Computed values

NiTi4(PO4)6 (No. 148) by r2SCAN+U -> average electron effective mass 23.00 m0
LaMgPd4Sn2 (No. 166) by DFT (r2SCAN) -> bare conduction-electron plasma energy Ep 5.33 eV, lowest bare plasma energy over all polarisations 3.66 eV, first (lowest) plasmon energy 12.05 eV, −ε1/ε2 at 633 nm 0.79, solar absorptance at zero transmittance 35 %, luminous transmittance T_lum for a 10 nm thin film 49 %
Cs2PbYbCl6 (No. 225) by r2SCAN+rVV10 -> average volume per atom 33.3 Å³/atom
BiCu2O2(PO4) (No. 62) by r2SCAN shifted to the HSE06 gap -> refractive index na at 589 nm 1.97, b-axis refractive index at 589 nm 2.16, c-axis refractive index at 589 nm 2.09
Co3CuN (Pm-3m) by DFT (r2SCAN) -> single-crystal elastic constant C11 415 GPa, single-crystal elastic constant C12 115 GPa, single-crystal elastic constant C44 76.4 GPa
La4RuSe2S (No. 10) by r2SCAN+rVV10 -> single-crystal elastic constant C11 124 GPa, single-crystal elastic constant C12 42.4 GPa, single-crystal elastic constant C13 53.1 GPa, single-crystal elastic constant C22 104 GPa, single-crystal elastic constant C23 47.6 GPa, single-crystal elastic constant C33 111 GPa
Cr2SeSBr2 (No. 25) by r2SCAN+rVV10 -> electron effective mass along [010] 0.20 m0, electron effective mass along the a axis 7.9 m0, electron effective mass along c 24 m0
NiCr2Te6 (No. 162) by r2SCAN+rVV10 -> shear modulus G 10.8 GPa, modulus of elasticity in tension 29.5 GPa, Poisson ratio 0.37, theoretical density 6.73 g/cc, K 34.4 GPa, universal elastic anisotropy index 2.3
Mg2MnRuAs2 (No. 72) by DFT (r2SCAN) -> Mn 3d orbital occupancy per atom 5.7, DOS-weighted average of E − EF over occupied Mn 3d states -3.01 eV, Ru 4d orbital occupancy per atom 7.7, DOS-weighted average of E − EF over occupied Ru 4d states -2.38 eV, As 4s orbital occupancy per atom 1.7, DOS-weighted average of E − EF over occupied As 4s states -12.13 eV
Gd10S19 (No. 86) by DFT (r2SCAN) -> formation energy from the elements -2.05 eV/atom
Ta4Pt5Zn (No. 123) by DFT (r2SCAN) -> shear modulus G 118 GPa, modulus of elasticity in tension 305 GPa, Poisson ratio 0.29, theoretical density 18.6 g/cc, K 247 GPa, universal elastic anisotropy index 0.79
CsYP2Se5S2 (No. 5) by hybrid DFT (HSE06) -> theoretical minimum direct band gap 2.36 eV, theoretical band-gap energy (incl. SOC) 2.35 eV
YInSn (P3m1) by DFT (r2SCAN) -> mean atoms-in-molecules (AIM) charge on Y 1.57 e, mean atoms-in-molecules (AIM) charge on In -0.58 e, mean atoms-in-molecules (AIM) charge on Sn -0.99 e
Ca2Pd3Bi2 (No. 12) by DFT (r2SCAN) -> average volume per atom 23.1 Å³/atom
La6PdGa2 (P-62m) by DFT (r2SCAN) -> mean atoms-in-molecules (AIM) charge on La 0.92 e, mean atoms-in-molecules (AIM) charge on Pd -1.96 e, mean atoms-in-molecules (AIM) charge on Ga -1.77 e
Ag2NiCl4 (No. 65) by r2SCAN+U -> hole mass along the a-axis 0.45 m0, hole effective mass along c 0.69 m0, mh* (∥ b) 6.5 m0
LaYTeO6 (P-31c) by DFT (r2SCAN) -> n-type DOS effective mass 3.7 m0, NC (300 K) 1.8e+20 cm^-3, energy separation to the next conduction band 0.19 eV, mh* 4.2 m0, hole density-of-states effective mass 8.2 m0, valence-band effective DOS at room temperature 5.9e+20 cm^-3
Heusler Co2FeSn by DFT (r2SCAN) -> saturation magnetization 1.32 T, electron spin polarisation at εF 100 % [lab value: Co2FeSn (Fm-3m): saturation moment per atom = 1.295 μB (film, 5 K, magnetometry)]
Cs3Ag2PuCl9 (P-3m1) by r2SCAN+U -> plasma frequency 0.58 eV, root mean square (RMS) electron velocity on the Fermi surface 1.11 ×10⁵ m/s, bulk resistivity × electron mean free path 178 ×10⁻¹⁶ Ω m², ωp,min 0.47 eV, largest principal plasma frequency 0.63 eV, resistivity–mean free path product along the best axis 158 ×10⁻¹⁶ Ω m²
MgHBr (Pbca) by r2SCAN+rVV10 -> hole density-of-states effective mass 5.1 m0, valence-band effective DOS at room temperature 2.9e+20 cm^-3, energy offset between the first and second valence bands 0.00 eV
MgPuI6 (P-31m) by r2SCAN+rVV10 -> mean atoms-in-molecules (AIM) charge on Mg 1.67 e, mean atoms-in-molecules (AIM) charge on Pu 1.82 e, mean atoms-in-molecules (AIM) charge on I -0.58 e
ZnNiRhO4 (No. 74) by hybrid DFT (HSE06) -> theoretical band gap 0.00 eV
MgRuB4 (No. 55) by DFT (r2SCAN) -> volume-normalised absorption cross-section of a small spherical particle in water over 400–700 nm 14 μm²/μm³, volume-normalised absorption cross-section of a small spherical particle in water over 700–1350 nm 5.3 μm²/μm³
V2MnGe (No. 40) by DFT (r2SCAN) -> fractional change in magnetic moment per fractional change in volume 3.14, K 136 GPa
GaVO3 (P63/mmc) by r2SCAN+U -> effective mass of holes in the a–b plane 3.0 m0, hole effective mass along c 19 m0
Tl3Ac2BiS6 (No. 12) by r2SCAN+rVV10 shifted to the HSE06 gap -> long-wavelength refractive index 2.77, electronic part of the relative permittivity (εel) 7.65, refractive index at a wavelength of 589 nm 3.10, Δn(λ → ∞) 0.013, optical birefringence at 589 nm 0.050, direct-transition absorption onset at α = 1 × 10⁴ cm⁻¹ 2.62 eV
Zr3Co2Rh (No. 123) by DFT (r2SCAN) -> nearest-neighbour Zr–Co distance 2.77 Å, nearest-neighbour Zr–Rh distance 2.83 Å
Ni3IrGe2 (Pmc21) by DFT (r2SCAN) -> formation energy from the elements -0.24 eV/atom
BaY2ZnS5 (No. 140) by DFT (r2SCAN) -> Vzz at the Zn nucleus -3.13 ×10²¹ V/m², asymmetry parameter of the electric field gradient at Zn 0.00, magnitude of e²qQ/h at the Zn site 9.23 MHz, highest zero-field quadrupole resonance frequency of the Zn nuclei 2.77 MHz
RuRhSi2 (No. 8) by DFT (r2SCAN) -> Ru 4d PDOS at EF (states/eV/Ru atom) 0.40, Rh 4d PDOS at EF (states/eV/Rh atom) 0.40, Si 3p PDOS at EF (states/eV/Si atom) 0.12
FeNi5Pt6 (No. 65) by DFT (r2SCAN) -> local magnetic moment on Fe 3.41 Bohr magnetons
CsGeBr2F (No. 8) by r2SCAN+rVV10 -> nearest-neighbour Ge–F distance 1.81 Å, nearest-neighbour Ge–Br distance 2.63 Å, nearest-neighbour Cs–Br distance 3.68 Å